How well do first-principles methods describe cubic NaTaO3 (Pm-3m)?

Lattice constant a
- calculated, HSE06: 3.94 Å
- calculated, PBEsol: 3.949 Å
- calculated, LDA: 3.919 Å
- calculated, PBE: 3.98 Å
- measured: 3.88 Å (perovskite)
- measured: 3.929 Å (cubic perovskite)
- measured: 3.89 Å (E2_1 (perovskite type))

Volume
- calculated, PW91: 12.48 Å³/atom
- calculated, CHGNet 0.3.0 (machine-learned potential): 12.63 Å³/atom
- calculated, B3LYP: 12.48 Å³/atom
- calculated, r2SCAN: 12.27 Å³/atom
- calculated, LDA: 12.04 Å³/atom
- calculated, r²SCAN+rVV10: 12.21 Å³/atom
- calculated, HSE06: 12.23 Å³/atom
- calculated, AM05: 12.33 Å³/atom
- calculated, r²SCAN+D3(BJ)-ATM+SOC: 12.2 Å³/atom
- calculated, SevenNet-0 (machine-learned potential): 12.63 Å³/atom
- calculated, PBE: 12.6 Å³/atom
- calculated, PET-OMAD-S (machine-learned potential): 12.29 Å³/atom
- calculated, PBEsol: 12.32 Å³/atom
- calculated, SevenNet-l3i5 (machine-learned potential): 12.64 Å³/atom
- measured: 12.15 Å³/atom (diffraction)